compound; symmetry; system; theory; remark; result; experimental value
Li3PO4; P-43n, No. 218; substitutional Pb on the Li site, 1 of 12 replaced; r2SCAN; -; "net spin moment of the cell 1 μB; largest spin moment on one atom 0.602 μB"; -
MoTi3N2; Imm2, No. 44; (010) facet, 8.3 Å thick film; LDA; doubtful: it includes the strain energy of another functional's geometry; surface energy 2.28 J/m2; -
GeO; P4/nmm, No. 129; 2D form, 2-layer; HSE06@PBE; -; calculated smallest direct gap 2.328 eV; -
δ′-NbN; -; -; PBEsol; -; volume 10.4 Å³/atom; volume = 10.55 Å³/atom (diffraction)
Bi2Pt2ScY; P-4m2, No. 115; substitutional Sb on the Bi site (site 2 of 2), 1 of 8 replaced; r2SCAN; -; substitution energy -0.70 eV; -
ordered ZnS0.6Se0.4; R3m, No. 160; -; Stillinger-Weber (force field); -; volume 21.1 Å³/atom; -
ordered Sn0.5Ge0.5; F-43m, No. 216; (110) facet, H-passivated thin film, t = 8.6 Å; PBE; -; calculated smallest direct gap 0.600 eV; -
ordered Mg0.25Cd0.25Zn0.5S; P3m1, No. 156; (11-20) facet, 7.8 Å thick film; PBEsol; -; ionization energy 6.27 eV; -
Cs2LiInCl6; R-3m; -; r2SCAN; -; energy of formation -1.95 eV/atom; -
K2Na3Cl5; I4/mmm; -; PBEsol; -; mean electron mass 0.42 m_e; -
TiZrHfS6; R3, No. 146; 2D form, layer number N = 1; r2SCAN+D3(BJ); -; "mean distance to the nearest neighbour 2.470 Å; height between the outermost atoms 2.852 Å; lattice constant a 6.195 Å"; -
TaSi2; -; (001)-cut slab, ≈9 Å thick, Ta → Hf substitution at the outermost Ta sites; revPBE; -; density of states within about 0.2 eV of the Fermi level 0.516 states/eV per atom; -
Sn2CuCo; P-3m1, No. 164; (10-10) facet, 3.4 Å thick film; PBEsol; -; "mean distance to the nearest neighbour 2.496 Å; distance between the film's outermost nuclei 1.862 Å; shortest distance between two atoms 2.488 Å"; -
PtWS3Te; P3m1, No. 156; substitutional Ta on the W site, 1 of 4 replaced; rev-vdW-DF2; doubtful; lattice constant c 12.19 Å; -
ordered RbCd0.5Hg0.5F3; Fm-3m, No. 225; -; PBEsol; doubtful; hole mass (harmonic mean over directions) 0.921 m_e; -
ordered In0.75Ga0.25N; Cm, No. 8; (010) facet, 5.2 Å thick film; HSEsol; -; calculated band gap 1.42 eV; -